GGA-PBEsol gives rhombohedral MgNSc₂ (R3̄m, rhombohedral) a volume per atom of 17.3 Å³/atom.
GGA-PBEsol gives orthorhombic Cu₂NiP₄PtSr₄ (Imm2, orthorhombic) a B0 of 83 GPa.
r2SCAN+rVV10 gives tetragonal Au₂CrPd (P4/mmm, tetragonal) a volume per atom of 15.9 Å³/atom.
PBEsol+D3(BJ) gives tetragonal Al₂CTe (P4̄m2, tetragonal) a D(E) averaged from about 0.4 eV below to about 0.4 eV above EF of 0.195 states/eV per atom.
HSE gives monoclinic GdOSi (C2/m, monoclinic) (uniaxial [112̄0] strain of -2%) a magnetization M of 0.00 μB per atom.
optPBE-vdW predicts that monoclinic AgAu₂Ca₃Pt₃Sr₃ (C2, monoclinic) has a volume per atom of 26.6 Å³/atom.
In the lab, SrMoO4 (I41/a) shows a static permittivity of 9.49 (ceramic, microwave frequency). LDA+U gives scheelite-type strontium molybdate(VI) (I4₁/a, tetragonal) a static k value of 10.0.
In the lab, MgSiO3 (Pbca) shows a Debye temperature of 732 K (single crystal, from elastic constants, mean sound speed from measured single-crystal elastic constants). In the lab, MgSiO3 (enstatite, orthorhombic pyroxene) shows a shear modulus of 75.7 GPa (298 K, isotropic average). In the lab, MgSiO3 (orthorhombic) shows a Poisson's ratio of 0.216 (single crystal, 298 K, Hill average from single-crystal elastic constants, Brillouin scattering). In the lab, MgSiO3 (perovskite, Pnma) shows a longitudinal speed of sound of 10.94 km/s (298 K) and a transverse speed of sound of 6.58 km/s (298 K). In the lab, MgSiO3 (phase not stated) shows a Young's modulus of 90 GPa (ceramic). rigid-ion Morse (force field) gives monoclinic MgSiO₃ (magnesium metasilicate) (C2/m, monoclinic) a Voigt–Reuss–Hill shear modulus of 81.22 GPa, a polycrystalline Young's modulus (Hill) of 205.3 GPa, a Poisson's ratio (Hill) of 0.264, an aggregate compressional wave velocity VP of 8.779 km s⁻¹, an isotropic aggregate VS of 4.973 km s⁻¹ and a Debye temperature (elastic) of 760.4 K.